Simulation summary

Task: estimate the GGA-PBEsol result for SrAu4ZnIn (I-4m2).
Answer: average volume per atom 19.7 Å³/atom

Task: estimate the r²SCAN result for Br2PSbSr4 (I-4m2).
Answer: average volume per atom 34.3 Å³/atom

Q: What does r2SCAN+SOC give for LiAgIn$_2$ (Fm$\bar{3}$m)?
A: The average volume per atom is 19.7 Å³/atom.

Task: estimate the HSE06 result for ordered ScTe$_{0.5}$S$_{0.5}$ (R$\bar{3}$m).
Answer: average volume per atom 21.0 Å³/atom

Task: estimate the GGA-PBEsol result for K$_3$RbZnAs$_2$ (R3m).
Answer: average volume per atom 36.5 Å³/atom

Q: What does SOGGA11 give for wurtzite BP (-1.2% strain applied along the [0001] axis)?
A: The average volume per atom is 11.4 Å³/atom.
Measurements on unstrained BP (F-43m) find a volume of 11.77 Å³/atom (diffraction).

Task: estimate the r2SCAN+rVV10 result for Co$_9$Ni$_2$Ir (P$\bar{6}$2m).
Answer: average volume per atom 10.9 Å³/atom

Q: What does rMS-RPBEl give for Sc$_6$Bi$_2$SbS$_3$ (C2/m) (+1.6% strain applied along the [010] axis)?
A: The average volume per atom is 22.2 Å³/atom.